Calculated properties

formula & space group & case & expt. & method & cell volume per atom [Å³/atom] \\
\hline
monoclinic Sr2ZnCd3Ga2Si2 & C2 & - & - & PET-OMat-S (machine-learned potential) & 22.6 \\
rhombohedral Sr2Al3Ge & R-3m & - & - & DFT (LDA) & 21.6 \\
hexagonal LiSr2CuBi2 & P-6m2 & - & - & DFT-PBEsol & 27.5 \\
monoclinic Cd4Zn2Se3STe2 & C2 & - & - & Stillinger-Weber (force field) & 27.2 \\
chalcopyrite AgAlTe2 & - & 4 GPa & AgAlTe2 (I-42d) at ambient pressure: volume 29.31 Å³/atom (diffraction) & DFT-HSE06 & 28.6 \\
Ti3MoRu2 & Cmmm & - & - & DFT-r2SCAN & 14.8 \\
LuMoO4Cl & P-1 & - & - & DFT-PBEsol & 16.6 \\
tetragonal WRh4 & I4/m & - & - & WC & 14.0 \\
ScPt2Zn3 & P6/mmm & +0.5% biaxial strain in the (0001) plane & - & HISS & 16.3 \\
orthorhombic Y2ZrScP2 & Immm & biaxially strained by -1.6% in the (001) plane & - & DFT-HSE06 & 20.3 \\
hexagonal TaCu & P-6m2 & - & - & DFT-PBEsol & 15.0 \\
orthorhombic CoNiAgIr & Pmm2 & +1% strain applied along the [010] axis & - & SevenNet-l3i5 (machine-learned potential) & 13.8 \\